Simulation summary

Li₂HgO₂ in I4/mmm, #139; r2SCAN+D4; mean atomic volume 13.8 Å³ per atom
Zr5AlPb3 in P63/mcm; r²SCAN; mean atomic volume 22.3 Å³ per atom
Pt₃CuAl₈ in Pm3̄m, #221; r²SCAN; mean atomic volume 16.8 Å³ per atom
Ba(SCN)Cl in P2₁/m, #11; HSE06; mean atomic volume 23.9 Å³ per atom [expt.: volume 23.32 Å³/atom (diffraction)]
Ca(N₃)Cl in P2₁/m, #11; r²SCAN; mean atomic volume 15.2 Å³ per atom
HoZnBiO in P4/nmm, #129; r²SCAN; mean atomic volume 20.1 Å³ per atom
CaSn in Cmmm; PBEsol; mean atomic volume 26.9 Å³ per atom
Li₂CaSi₃ in P2/c, #13; r²SCAN; mean atomic volume 17.5 Å³ per atom
BaMgSe₂ in Cmc2₁, #36; r2SCAN+rVV10; mean atomic volume 32.0 Å³ per atom
NiInO3 in R3; r2SCAN+U; mean atomic volume 10.6 Å³ per atom
Hg₃Ga₂S₂Br₄ in Pnnm, #58; r2SCAN+rVV10; mean atomic volume 28.1 Å³ per atom
TiCrB₄ in Immm, #71; r²SCAN; mean atomic volume 8.2 Å³ per atom
CoCu7Be8 in Pm-3m; r²SCAN; mean atomic volume 9.5 Å³ per atom
Na₂Li₄Au₃In₃ in I4̄m2, #119; r²SCAN; mean atomic volume 18.5 Å³ per atom
MgWO4 in C2/m; r2SCAN+rVV10; mean atomic volume 10.9 Å³ per atom [expt.: MgWO4 (P2/c): volume 11.00 Å³/atom (diffraction)]
YMgHg₂ in Fm3̄m, #225; r²SCAN; mean atomic volume 22.6 Å³ per atom
Pt₂SeBr₂ in I4̄m2, #119; r²SCAN; mean atomic volume 25.4 Å³ per atom
LiBeGe in P4/nmm, #129; r2SCAN+rVV10; mean atomic volume 14.0 Å³ per atom
BaHg₃Pb₃ in R3m, #160; r²SCAN; mean atomic volume 31.3 Å³ per atom
GaC₂N₃ in Cmcm, #63; optB86b-vdW; mean atomic volume 15.0 Å³ per atom
InBi in P4/nmm; PBEsol; mean atomic volume 29.2 Å³ per atom [expt.: volume 29.88 Å³/atom (diffraction)]
Ir4PtBe7 in P4/mmm; r2SCAN+rVV10; mean atomic volume 10.4 Å³ per atom
Rb₂SiAs₂ in Ibam, #72; r2SCAN+rVV10; mean atomic volume 31.7 Å³ per atom
CsNH2 in P21/m; r2SCAN+D3; mean atomic volume 17.3 Å³ per atom
Li3AlF6 in Pna21; r2SCAN+rVV10; mean atomic volume 9.2 Å³ per atom
TaO2(OCN) in P21; rev-vdW-DF2; mean atomic volume 14.9 Å³ per atom
Hg₄In₄Pb₉ in I4/m, #87; r²SCAN; mean atomic volume 28.6 Å³ per atom
Ca₂AgPCl₂ in P6₃/mmc, #194; r2SCAN+rVV10; mean atomic volume 24.5 Å³ per atom
Ba2Sr2Tl in I4/mmm; PBEsol; mean atomic volume 47.6 Å³ per atom
Cs₂NaBiCl₆ (cesium sodium bismuth chloride) in Fm3̄m, #225; r2SCAN+rVV10; mean atomic volume 31.2 Å³ per atom [expt.: volume 31.87 Å³/atom (298 K, diffraction)]
Li₂SiN₂ in I4̄2d, #122; r2SCAN+rVV10; mean atomic volume 9.1 Å³ per atom
LiPd₂Sn in Fm3̄m, #225; r²SCAN; mean atomic volume 15.7 Å³ per atom [expt.: volume 15.36 Å³/atom (diffraction)]